DFT results

Crystal, Symmetry, Case, experimental value, Functional, Remark, net magnetization [Bohr magnetons per atom]
Bi₂F₈Fe(010), C2/m, 11.0 Å thick layer, -, DFT (PBEsol), -, 0.36
Co2Ag3Al3, Cm, "(010) surface, 7.2 Å film", -, hybrid DFT (HSE06), -, 0.44
HfNi5, F-43m, -, -, DFT (PBEsol), -, 0.05
CeLi₃Sb₂(10-10), P-3m1, 7.9 Å thick layer, -, PBEsol+SOC, -, 0.16
XA-type CoGaMn₂, -, -, "saturation moment per atom 0.5125 μB (polycrystal, 5 K, SQUID VSM magnetisation)", hybrid DFT (HSE06), "doubtful: the run may have ended in a false, metastable or unconverged electronic or spin state", 2.00
Co₃Mo(100), Pmmn, 8.0 Å thick layer, -, DFT (PBEsol), -, 0.44
InPd₂Tm₂, P4/mbm, -, -, MS-B86bl, -, 0.64
Rh8Pt, -, "(110) film, about 11 Å thick ({100} on the underlying cubic axes), with Co for the outermost Rh", -, EV93, -, 0.83